{"formula": "Cs3NaS", "sg": "Pm-3m, #221", "case": "lattice fixed to that of Cs3NaSe", "xc": "DFT (PBEsol)", "lowest optical phonon at the zone centre (negative if imaginary) [cm⁻¹]": 26.05}
{"formula": "chalcopyrite AgAlS2", "sg": "I-42d, #122", "case": "uniaxially strained by -1% along [001]", "xc": "HSE06 hybrid DFT", "computed band gap [eV]": 3.18, "expt.": "unstrained AgAlS2 (I-42d): band gap 3.13 eV (single crystal, room-temperature gap)"}
{"formula": "Ge3S3Se2Te", "sg": "P3m1, #156", "case": "lattice fixed to that of Hf3S3Se2Te", "xc": "r2SCAN+rVV10", "density of states within about 0.2 eV of the Fermi level [states/eV per atom]": 0.209}
{"formula": "Al3GaIn2Sb6", "sg": "P31m, #157", "xc": "TASK", "mean electron effective mass [m_e]": 0.09}
{"formula": "S", "sg": "Cmme, #67", "xc": "rVV10", "remark": "doubtful: it relaxed to a cell whose proportions differ from the given one's by over 8%", "lowest optical phonon at the zone centre (negative if imaginary) [cm⁻¹]": 75.16}
{"formula": "monoclinic AlNbO4", "xc": "r2SCAN meta-GGA", "remark": "without LO-TO splitting", "highest zone-center phonon frequency [cm-1]": 942}
{"formula": "K2Se", "sg": "Pnma", "xc": "DFT (PBEsol)", "volume [Å³/atom]": 33.2, "expt.": "K2Se (Fm-3m): volume 37.69 Å³/atom (diffraction)"}
{"formula": "CuPdSc", "sg": "I4mm, #107", "xc": "PET-MAD-S 1.6 (machine-learned potential)", "formation energy [eV/atom]": -0.59}